Computed values

## Mo3B (Cmcm)
DFT-r2SCAN results
resistivity at 300 K: 48.0 μΩ cm

## Zr3NbC2N2 (R-3m)
DFT-r2SCAN results
resistivity at 300 K: 23.0 μΩ cm

## Ir (P63/mmc)
DFT-r2SCAN results
resistivity at 300 K: 8.0 μΩ cm
expt.: Ir (Fm-3m): resistivity 5.3 μΩ cm (298 K, near room temperature)

## Fe8Ni (I4/mmm)
DFT-PBEsol results
resistivity at 300 K: 9.6 μΩ cm

## Zr3AlC (Cmcm)
DFT-r2SCAN results
resistivity at 300 K: 39.0 μΩ cm

## LaCo13 (Fm-3c)
DFT-PBEsol results
resistivity at 300 K: 18.0 μΩ cm

## Mg4RuIrGe2 (P-6m2)
DFT-r2SCAN results
resistivity at 300 K: 29.0 μΩ cm

## full-Heusler ScPd2Sn
DFT-r2SCAN results
resistivity at 300 K: 47.0 μΩ cm
expt.: resistivity 86.38 μΩ cm (polycrystal, 300 K, ac van der Pauw four-probe)

## Y3Mg3RhCuZn (P-6)
DFT-r2SCAN results
resistivity at 300 K: 45.0 μΩ cm

## Zr4NiP (P4/mcc)
DFT-r2SCAN results
resistivity at 300 K: 90.0 μΩ cm

## GdTe3 (Cmcm)
DFT-PBEsol results
resistivity at 300 K: 13.0 μΩ cm

## ζ-Ti4N3
DFT-r2SCAN results
resistivity at 300 K: 40.0 μΩ cm

## Mg2Tl (P-62m)
PBEsol with spin–orbit coupling results
resistivity at 300 K: 22.0 μΩ cm

## Ti2ZnGa3 (Cmmm)
DFT-r2SCAN results
resistivity at 300 K: 15.0 μΩ cm

## B2 ScRu (Pm-3m)
DFT-r2SCAN results
resistivity at 300 K: 6.6 μΩ cm

## CsCl-type ScCu
DFT-r2SCAN results
resistivity at 300 K: 23.0 μΩ cm

## GdGa (Cmcm)
DFT-PBEsol results
resistivity at 300 K: 74.0 μΩ cm

## alpha-MoSi2
DFT-r2SCAN results
resistivity at 300 K: 15.0 μΩ cm
expt.: resistivity 21 μΩ cm (293 K)

## Ni2AlSi (P63/mmc)
DFT-r2SCAN results
resistivity at 300 K: 5.8 μΩ cm

## TiTa5Ir2 (P-4m2)
PBEsol with spin–orbit coupling results
resistivity at 300 K: 26.0 μΩ cm

## LaPtGe2 (Cmcm)
PBEsol with spin–orbit coupling results
resistivity at 300 K: 36.0 μΩ cm

## MoAlB MAB phase
DFT-r2SCAN results
resistivity at 300 K: 22.0 μΩ cm
expt.: resistivity 36 μΩ cm (polycrystal, 300 K, four-probe)

## CaGa2Al2 (I4/mmm)
DFT-r2SCAN results
resistivity at 300 K: 24.0 μΩ cm

## TiNb5C4 (C2/m)
DFT-r2SCAN results
resistivity at 300 K: 40.0 μΩ cm

## Zr6CuBi2 (P-62m)
DFT-r2SCAN results
resistivity at 300 K: 61.0 μΩ cm

## Pr3Zn11 (Immm)
DFT-r2SCAN results
resistivity at 300 K: 66.0 μΩ cm

## Ba4RhAuZn2 (P-6m2)
PBEsol with spin–orbit coupling results
resistivity at 300 K: 79.0 μΩ cm

## SrAl2 (Imma)
DFT-r2SCAN results
resistivity at 300 K: 28.0 μΩ cm

## Nb2CTeSe (P3m1)
DFT-r2SCAN results
resistivity at 300 K: 100.0 μΩ cm

## Nb4N5 (I4/m)
DFT-r2SCAN results
resistivity at 300 K: 110.0 μΩ cm

## Ti4Ge3Si (P21/m)
DFT-r2SCAN results
resistivity at 300 K: 31.0 μΩ cm

## Y4PdAl (F-43m)
DFT-r2SCAN results
resistivity at 300 K: 240.0 μΩ cm